Calculated properties

- CoCuAl in I4mm, -3.6% uniaxial strain along [110]: r2SCAN volume 11.4 Å³/atom
- copper indium telluride in I4̄2d, -3% uniaxial strain along [100], other dimensions held: r2SCAN theoretical band gap 0.46 eV [observed: unstrained CuInTe2 (chalcopyrite, I-42d): band gap 0.95 eV (298 K)]
- t-lanthanum vanadate: LC-ωPBE theoretical band gap 9.94 eV [observed: LaVO4 (monoclinic monazite, P21/c): band gap 3.5 eV (powder)]
- monoclinic tungsten diphosphide: revTPSS density of states within about 0.2 eV of the Fermi level 0.290 states/eV per atom
- rock-salt YN in Fm-3m, +1% biaxial strain in the (001) plane: HISS volume 14.7 Å³/atom [observed: unstrained YN (Fm-3m): volume 14.50 Å³/atom (diffraction)]
- WNb₃Si₃Ge in Pm: PET-OMat-S (machine-learned potential) (remark: without LO-TO splitting) highest zone-center phonon 412 cm-1
- Sr₃Sc₂Cu₂O₅Se₂ in I4/mmm: MACE-MPA-0+D3(BJ) (machine-learned potential) elastic constant C11 173.0 GPa, elastic constant C12 99.22 GPa, elastic constant C13 63.49 GPa, elastic constant C33 128.3 GPa, elastic constant C44 -7.70 GPa
- V2CGe in P63/mmc: PBEsol+DMFT largest lasting moment of a d shell in the paramagnet 0.144 μB, largest instantaneous moment of a d shell 1.789 μB, mass enhancement of the quasiparticles 1.192
- GaAl₅N₅As in Cm: rVV10 formation energy -0.96 eV/atom
- AgGeP in R3m, on the lattice of AuGeP: PBEsol (remark: without LO-TO splitting) highest zone-center phonon 447 cm-1
- Fe₃GaAl₂ in P4/mmm, -1.2% biaxial strain in the (001) plane: v2-sregTM density of states within about 0.2 eV of the Fermi level 1.038 states/eV per atom, spin polarisation near the Fermi level -75.24 %, largest spin moment on one atom 0.804 μB
- TiTaSe in P4/nmm: LDA volume 17.6 Å³/atom
- VTiSi₂C₄ in P3m1: PBEsol (remark: without LO-TO splitting) highest zone-center phonon 837 cm-1
- Co5Al4Ge in P4/mmm, +1% uniaxial strain along [001], other dimensions held: r2SCAN+rVV10 magnetic moment 0.18 μB/atom
- VSe2 in R3m, at 4 GPa: MGGAC density of states within about 0.2 eV of the Fermi level 0.202 states/eV per atom, mean Fermi velocity 1.620 10⁵ m/s, spin polarisation near the Fermi level -41.05 %, largest spin moment on one atom 1.114 μB
- PtCu₄ in I4/m: r2SCAN density 12.10 g/cm³, mean distance to the nearest neighbour 2.538 Å, lattice constant a 5.771 Å, lattice constant c 3.701 Å, mean distance from the Pt site to its 12 nearest neighbours 2.603 Å
- ordered Ga₀.₇₅Al₀.₂₅P₀.₂₅As₀.₇₅ in Pmm2: r2SCAN theoretical band gap 1.47 eV
- MgAg₂TiS₄ in I4̄2m: PBEsol elastic Debye temperature 210.7 K
- VSnTaS₆ in P3m1: PBEsol+SOC theoretical band gap 0.00 eV
- Ba₂InO₃Br in P4/nmm, +2% biaxial strain in the (001) plane, other dimensions held: r2SCAN+D3(BJ) static dielectric constant 26.1
- Ca₂GaSbO₆ in I4/m: mBEEF (remark: doubtful) hole mass (harmonic mean over directions) 1.681 m_e
- Gd₃CuAg₂O₆ in C2/m: PBEsol electron effective mass 0.60 m_e
- Mg₃Al in Fm3̄m: MACE-MPA-0 (machine-learned potential) lowest optical phonon at the zone centre (negative if imaginary) 151.1 cm⁻¹
- SeP₂O₆F₂ in P3̄: LAK (remark: doubtful: it includes the strain energy of another functional's geometry) formation energy -1.90 eV/atom